{"compound": "Ag2AlF5", "system": "(010) film, about 14 Å thick (on the ordered crystal's own axes)", "method": "HSEsol", "calculated bandgap energy [eV]": 2.71}
{"compound": "LaScIn", "space_group": "P4/nmm", "method": "r2SCAN+D3(BJ)-ATM", "DOS near EF (about ±0.4 eV) [states/eV per atom]": 1.115}
{"compound": "CaRb2S4Zn2", "space_group": "C2/m", "system": "(0 1 0) surface, 5.9 Å thick", "method": "r²SCAN", "valence band maximum below the vacuum level [eV]": 3.71}
{"compound": "CoRh2S3Se", "space_group": "R-3m", "method": "PBEsol+DMFT", "largest long-lived d-shell local moment in the paramagnetic state [μB]": 0.530, "maximum short-time (τ = 0) d-shell moment [μB]": 1.572, "quasiparticle mass enhancement 1/Z": 1.422}
{"compound": "Ca5PdAg4", "space_group": "P4/mmm", "system": "(110) surface, 5.1 Å film", "method": "HSE", "remark": "doubtful: it includes the strain energy of another functional's geometry", "γ_surf [J/m^2]": 0.56}
{"compound": "Hf2Se10Sn2Zr", "space_group": "P-1", "system": "Br(Se) (next to 1 Hf and 2 Sn), on 1 of 20 sublattice sites", "method": "rev-vdW-DF2", "remark": "doubtful: it includes the strain energy of another functional's geometry", "substitution energy E_sub [eV]": -1.22}
{"compound": "monoclinic dicopper tin trisulfide", "method": "r²SCAN", "length of lattice vector a [Å]": 6.642, "unit-cell edge length b [Å]": 11.51, "c-axis length [Å]": 6.665, "experimental value": "a = 6.66, b = 11.54, c = 6.66 Å (powder, XRD, on the paper's own axes)"}
{"compound": "Nb2PtTe6", "space_group": "C2/m", "system": "Mo(Nb), on 1 of 10 sublattice sites", "method": "r2SCAN+rVV10", "substitution energy E_sub [eV]": 1.17}
{"compound": "ordered LiAl0.5Ga0.5TeSe", "space_group": "P1", "method": "r²SCAN", "remark": "doubtful", "average electron effective mass [mₑ]": 0.35}
{"compound": "CoCuS2", "system": "slab cut parallel to the (11-20) plane, thickness ≈ 12 Å, indices referred to the ordered cell", "method": "HSE", "CBM depth below vacuum [eV]": 4.85}
{"compound": "alpha-boric oxide", "system": "V(O)^× (site 2 of 2), 45-atom cell, B-rich growth conditions", "method": "r²SCAN", "formation enthalpy [eV]": 1.77}
{"compound": "Au2SrZn2", "space_group": "I4/mmm", "method": "BEEF-vdW", "ΔHf [eV atom⁻¹]": -0.51}
{"compound": "ordered CoGa0.2Al0.8", "space_group": "P4/mmm", "system": "(1 1 0) surface, 8.0 Å thick", "method": "GGA-PBEsol", "vacuum work function [eV]": 4.96}
{"compound": "CuGe2Pt3Sc3", "space_group": "P-62m", "system": "(10-10) surface, 22.7 Å thick", "method": "GGA-PBEsol", "DOS near EF (about ±0.2 eV) [states/eV per atom]": 0.573}
{"compound": "Al2Bi3Cs3GaH3", "space_group": "R3", "method": "GGA-PBEsol", "average electron effective mass [mₑ]": 0.03}
{"compound": "MnFeB8", "space_group": "P2/m", "method": "SevenNet-0 (machine-learned potential)", "ΔHf [eV atom⁻¹]": -0.30}
{"compound": "La2NiY", "space_group": "Pnma", "system": "(1 0 0) surface, 10.4 Å thick", "method": "GGA-PBEsol", "average nearest-neighbour interatomic distance [Å]": 2.736, "distance between the top and bottom atomic planes of the slab [Å]": 9.321, "shortest interatomic distance [Å]": 2.582}
{"compound": "SrIn5", "space_group": "P6/mmm", "system": "(10-10) surface, 4.5 Å film", "method": "HSE", "remark": "doubtful", "DOS near EF (about ±0.2 eV) [states/eV per atom]": 0.499}
{"compound": "Rh2Y2Zn", "space_group": "Immm", "system": "(0 1 0) surface, 5.8 Å thick", "method": "r²SCAN", "remark": "doubtful", "DOS near EF (about ±0.2 eV) [states/eV per atom]": 0.464}
{"compound": "Ca5Mg", "space_group": "P-6m2", "system": "Mg(Ca)^× (site 2 of 3), 24-atom cell, Mg-rich growth conditions", "method": "SevenNet-l3i5 (machine-learned potential)", "formation enthalpy [eV]": -0.36}
{"compound": "Cr3Si-type PtTi3", "system": "Ta(Ti), on 1 of 24 sublattice sites", "method": "r²SCAN", "substitution energy E_sub [eV]": 0.15}
{"compound": "Ge7Ni12Pd2", "space_group": "P-6", "method": "r²SCAN", "length of lattice vector a [Å]": 10.02, "c-axis length [Å]": 2.959}
{"compound": "K2AuCoO4", "space_group": "Amm2", "system": "(010) surface, 8.8 Å film", "method": "r2SCAN+rVV10", "largest on-site spin moment [μB]": 1.621}
{"compound": "S10Sn3Zr2", "space_group": "P-3m1", "system": "V(Sn)^× (site 1 of 2), supercell of 45 atoms", "method": "DD-RSH-CAM", "calculated largest energy gap near the Fermi level [eV]": 0.861, "calculated E_LUMO − E_HOMO [eV]": 0.861}
{"compound": "AgGeSiP3", "space_group": "Cm", "method": "r2SCAN+SOC", "DOS near EF (about ±0.2 eV) [states/eV per atom]": 0.051}
{"compound": "CsCO3", "space_group": "R-3c", "method": "r²SCAN", "ΔHf [eV atom⁻¹]": -1.43}
{"compound": "Y2Zr2O7 (yttrium zirconate)", "space_group": "C2/m", "system": "F(O) (4-fold site), on 1 of 21 sublattice sites", "method": "GGA-PBEsol", "net μ_spin per cell [μB]": 1, "largest on-site spin moment [μB]": 0.158}
{"compound": "BaCoO6SrW", "space_group": "F-43m", "method": "r²SCAN", "remark": "not the ground state", "length of lattice vector a [Å]": 7.993}
{"compound": "Zr6BiSb", "space_group": "Pm-3", "system": "neutral Sb vacancy, 32-atom cell", "method": "r2SCAN+SOC", "DOS near EF (about ±0.4 eV) [states/eV per atom]": 1.233}
{"compound": "Sr3Rh2Cu", "space_group": "R-3c", "system": "neutral Rh interstitial, 24-atom cell", "method": "HSE", "DOS near EF (about ±0.4 eV) [states/eV per atom]": 0.451}
{"compound": "C3NH5Br", "space_group": "P-1", "system": "sheet, 2 layers", "method": "r2SCAN+D3(BJ)", "calculated Eg (direct) [eV]": 4.116}
{"compound": "CoLa6Te2", "space_group": "P31m", "method": "r²SCAN", "DOS near EF (about ±0.4 eV) [states/eV per atom]": 1.039}